1. nickel selenite (Pnma, no. 62): r2SCAN+U highest mode slope 2.4 cm-1/GPa, highest mode Gruneisen parameter 0.35, least Gruneisen parameter of modes from 50 cm-1 0.21, bulk modulus 114 GPa
2. DyCuS2 (Pnma): r2SCAN meta-GGA mean phonon frequency (Dy) 104 cm-1, mean phonon frequency (Cu) 102 cm-1, mean phonon frequency (S) 247 cm-1
3. Rb2LiFeF6 (Fm-3m, no. 225): r2SCAN+U highest phonon frequency 514 cm-1, highest longitudinal phonon frequency at gamma 506 cm-1, mean phonon frequency 229 cm-1, Debye temperature of the mean phonon frequency 440 K, widest phonon gap 7 cm-1, zero point energy 42.7 meV/atom
4. Ca2MnVO7 (Cm): r2SCAN+U and HSE06 largest longitudinal e 0.79 C/m², largest longitudinal d 8.2 pC/N, largest shear d 10.1 pC/N, size of hydrostatic d 2.5 pC/N, largest longitudinal g 78.5 mV m/N, largest thickness coupling k2 4.4 %
5. PbLa3VO8 (Cmcm, no. 63), at 600 K: r2SCAN meta-GGA lattice thermal conductivity (a) 1.8 W/(m K), lattice thermal conductivity (b) 0.87 W/(m K), lattice thermal conductivity (c) 1.6 W/(m K)
6. Ca5Si2N6 (C2/m, no. 12), at 600 K: r2SCAN meta-GGA lattice thermal conductivity (a) 1.7 W/(m K), lattice thermal conductivity (b) 1.3 W/(m K), lattice thermal conductivity (c) 1.4 W/(m K)
7. K2Se2 (P-62m), electrons: r2SCAN with spin–orbit coupling (remark: The undoped crystal's own electrons and holes change the coefficient by 10 μV/K or more up to 10¹⁸ per cm³ at 900 K, and the second set's often at heavier doping and lower temperature too. Those values hang on the gap, and on giving electrons and holes the same relaxation time. r2SCAN usually makes a gap too narrow. HSE06 gives these bands a gap of 1.54 eV) Seebeck coefficient at 300 K (doping 1e+18 per cm³) -501 μV/K, Seebeck coefficient at 300 K (doping 1e+19 per cm³) -307 μV/K, Seebeck coefficient at 300 K (doping 1e+20 per cm³) -144 μV/K, Seebeck coefficient at 300 K (doping 1e+21 per cm³) -68 μV/K
8. hexagonal GST (P-3m1, no. 164): r2SCAN+rVV10 and r2SCAN mean electronic permittivity 48.27; vs experiment: Ge2Sb2Te5 (alloy, Fm-3m): electronic permittivity 37.1 (film, FTIR reflectance and ellipsometry)
9. Sr2SnSe3F2 (Pnma, no. 62): r2SCAN meta-GGA energy of formation -2.35 eV/atom
10. BaGdO3 (R-3c): r2SCAN meta-GGA nearest neighbours (Gd–O) 2.22 Å, nearest neighbours (Ba–O) 2.71 Å
11. cotunnite-type strontium hydride, at 300 K: r2SCAN meta-GGA frequency below which heat is carried (50%) 81 cm-1, frequency below which heat is carried (90%) 134 cm-1
12. IrAl4Ge (I41/amd): PBEsol with spin–orbit coupling electron phonon coupling lambda 0.33, three lowest branches share of lambda 20 %, superconducting temperature 0.00 K, superconducting temperature anisotropic 0.00 K, Sommerfeld coefficient with phonon enhancement 4.8 mJ/(K² mol of formula units), states of both spins at Fermi level 0.26 per eV per atom
13. SrBiAuTe3 (P2_1/m, no. 11): r2SCAN+rVV10 (remark: has imaginary modes) most imaginary phonon frequency -24 cm-1, highest phonon frequency 146 cm-1, highest longitudinal phonon frequency at gamma 146 cm-1
14. Na2ZnGe2Se6 (I4/mcm, no. 140): r2SCAN+rVV10 (remark: without LO-TO splitting) top optical phonon 317 cm-1
15. Cu2Ga2TeS3 (C2): r2SCAN meta-GGA electron Frohlich coupling 0.198, electron polaron binding 7.4 meV, electron polaron mass 0.16 m_e, hole Frohlich coupling 0.376, hole polaron binding 14 meV, mean longitudinal polar phonon 37 meV
16. zirconium tetrachloride (P2/c, no. 13), at 300 K: r2SCAN+rVV10 frequency below which heat is carried in 100 nm grains (50%) 33 cm-1, frequency below which heat is carried in 100 nm grains (90%) 148 cm-1
17. TaO(AsO4) (P4/n, no. 85), holes: r2SCAN with spin–orbit coupling highest power factor over relaxation time (300 K) 24 ×10¹⁰ W/(m K² s), highest power factor over relaxation time (600 K) 37 ×10¹⁰ W/(m K² s), highest power factor over relaxation time (900 K) 43 ×10¹⁰ W/(m K² s)
18. AgBSe2 (I-42d, no. 122): r2SCAN meta-GGA isochoric specific heat at 298 K 0.313 J/(g K)
19. FeV3O8 (Cm, no. 8): HSE06 hybrid DFT electronic permittivity 5.70, refractive index 2.39, birefringence 0.279, reflectance below the gap 0.168, electronic polarisability 20.1 Å³ per formula unit
20. NbN2F5 (Imm2): r2SCAN+rVV10 and r2SCAN strongest Raman line 714 cm-1, strongest Raman line percent of area 20, strongest Raman line efficiency 42 ×10⁻⁹ per cm per sr, total Raman efficiency 210 ×10⁻⁹ per cm per sr, mean electronic permittivity 2.08
21. BaAg2Sn2 (I4/mmm, no. 139): r2SCAN meta-GGA mean linear thermal expansion (100 K) 14.6 ppm/K, mean linear thermal expansion (200 K) 16.6 ppm/K, mean linear thermal expansion (300 K) 17.1 ppm/K, mean linear thermal expansion (400 K) 17.3 ppm/K, mean linear thermal expansion (500 K) 17.4 ppm/K, mean linear thermal expansion (700 K) 17.5 ppm/K
22. SrCuSF (P4/nmm, no. 129): r2SCAN meta-GGA rms displacement along one axis at 0 K (Sr) 0.041 Å, rms displacement along one axis at 0 K (Cu) 0.059 Å, rms displacement along one axis at 0 K (S) 0.052 Å, rms displacement along one axis at 0 K (F) 0.060 Å
23. Ba4SrTe5 (R-3m), at 600 K: r2SCAN+rVV10 cubic forces at classical thermal displacements percent of harmonic 30, four phonon percent of heat carrying phonons scattering 25, tunnelling percent of conductivity 10
24. T′-Nd2CuO4 (I4/mmm): r2SCAN meta-GGA volume 13.7 Å³/atom; vs experiment: volume 13.53 Å³/atom (diffraction)